Simulation summary

monoclinic InCoGaF6 in C2 / PBEsol / volume 15.8 Å³/atom
orthorhombic Pb3Zn2Se2Te3 in Imm2 / PET-OMat-S (machine-learned potential) / volume 36.4 Å³/atom
orthorhombic Sc3CP in Cmcm / HSE06 / volume 16.5 Å³/atom
hexagonal Cr3AlN2 in P63/mmc / r2SCAN+rVV10 / volume 10.7 Å³/atom
trigonal Ba2NiCu3Si2 in P3m1 / MACE-MPA-0 (machine-learned potential) / volume 21.7 Å³/atom
monoclinic Na2Li2RhO4 in C2/m / PET-OMat-S (machine-learned potential) / volume 11.4 Å³/atom
trigonal Ti2CoPd2Si4 in P-3m1, +1.6% uniaxial strain along [11-20] / HISS / volume 15.2 Å³/atom
Ga2B5N6P in R3m, +2% biaxial strain in the (0001) plane / PBEsol / volume 8.5 Å³/atom
pyrite-type palladium disulfide, at 4 GPa / PET-OMAD-S (machine-learned potential) / volume 16.2 Å³/atom [observed: PdS2 (Pbca) at ambient pressure: volume = 18.99 Å³/atom (diffraction)]
tetragonal Ga2AsBi in I-42d / WC / volume 27.0 Å³/atom
monoclinic MgCd2Zn2O5 in Cc / SevenNet-l3i5+D3(BJ) (machine-learned potential) / volume 13.7 Å³/atom
rhombohedral GeI3 in R-3, +1.5% biaxial strain in the (10-10) plane / PET-OMAD-S+D3(BJ) (machine-learned potential) / volume 37.6 Å³/atom
tetragonal Mo5RuGe2 in P-4m2 / r2SCAN / volume 14.8 Å³/atom
tetragonal ZrV2N in P4/nmm / vdW-DF-cx / volume 12.9 Å³/atom
TiNbNi2Cu in Ama2 / r2SCAN+rVV10 / volume 13.5 Å³/atom
Lu6O3N2 in C2/m / PBEsol / volume 14.0 Å³/atom
tetragonal K2HfTaO6 in P4/mmm, P4/mmm order with 33% unlike pairs / PBEsol / volume 13.4 Å³/atom
V12Mo2SiGe in Fm-3 / PET-OMat-S (machine-learned potential) / volume 13.7 Å³/atom
cubic MgZrIrCo in F-43m / r2SCAN / volume 15.5 Å³/atom
monoclinic W17O47 in P2/m / MACE-MPA-0 (machine-learned potential) / volume 14.4 Å³/atom [observed: volume = 13.41 Å³/atom (diffraction)]
monoclinic Ga2Al3AsSb4 in Cm, -2% uniaxial strain along [010] / HSE06 / volume 27.6 Å³/atom
rhombohedral ScIr2Ga4 in R-3m / HSE12s / volume 16.0 Å³/atom
tetragonal CsAuBr3 perovskite in I4/mmm, -0.8% biaxial strain in the (001) plane / PBEsol / volume 32.4 Å³/atom
orthorhombic WCo5 in Cmmm / TM / volume 11.1 Å³/atom